Al<sub>3</sub>Ga<sub>2</sub>InN<sub>6</sub> (Cm), (001) biaxial strain, ε = -1.5% | r²SCAN | lattice constant a: 5.466 Å | lattice constant b: 9.456 Å | lattice constant c: 5.205 Å | density: 5.175 g/cm³ | mean distance to the nearest neighbour: 1.903 Å | shortest distance from In to its first shell of neighbours: 2.120 Å
Bi<sub>4</sub>Ga<sub>4</sub>InP (R3m) | PBEsol (remark: without LO-TO splitting) | highest zone-center phonon frequency: 292 cm⁻¹
In5AlP6 (P-4m2) | HSE06 | computed band gap: 1.72 eV
Br<sub>2</sub>OSr<sub>2</sub> (Ibam) | WC (remark: doubtful) | hole mass (harmonic mean over directions): 2.056 m_e
Cu<sub>2</sub>HgSe<sub>2</sub>Te<sub>2</sub>Zr (Fmm2) | HSE06 | computed smallest direct gap: 1.092 eV
B<sub>2</sub>GaP<sub>3</sub> (P3m1) | r²SCAN (remark: without LO-TO splitting) | highest zone-center phonon frequency: 766 cm⁻¹
LaP<sub>2</sub>Ti (R-3m) | HSE06 (remark: doubtful: it includes the strain energy of another functional's geometry) | formation energy: -1.40 eV per atom
C<sub>4</sub>SiTi<sub>2</sub>V (P3m1), under uniaxial strain of -1.5% in the [11-20] direction | PBEsol | lowest optical phonon at the zone centre (negative if imaginary): 77.51 cm⁻¹
skippenite (Bi<sub>2</sub>Se<sub>2</sub>Te) (R-3m), shear strain of +3.6% between the [1-100] and [11-20] directions | optB86b-vdW | computed smallest direct gap: 0.473 eV [observed: unstrained Bi2Se2Te (alloy, R-3m): band gap 0.25 eV (ARPES at 10-80 K)]
Zn<sub>6</sub>Zr (Fm-3m) | HSE06 | computed band gap: 0.00 eV
CuS<sub>3</sub>Sn (R-3) | HSE06+D3(BJ) | density of states within about 0.2 eV of the Fermi level: 0.475 states/eV per atom
Co<sub>4</sub>IrTi (F-43m) | PBEsol | density of states within about 0.2 eV of the Fermi level: 1.228 states/eV per atom | spin polarisation near the Fermi level: -58.63 % | shear modulus (Hill average): 106.2 GPa | Young's modulus (Hill average): 278.2 GPa | elastic constant C11: 373.7 GPa | elastic constant C12: 179.9 GPa
HgSiSr (P6<sub>3</sub>/mmc) | PET-MAD-S 1.6 (machine-learned potential) | volume: 26.1 Å³ per atom
LaPdZn2 (R3m) | HSE06 | volume: 21.6 Å³ per atom
Al<sub>5</sub>CuTi<sub>2</sub> (Cmmm) | EAM (force field) | volume: 16.4 Å³ per atom
In<sub>2</sub>Ti<sub>3</sub> (R-3m) | LDA | formation energy: -0.15 eV per atom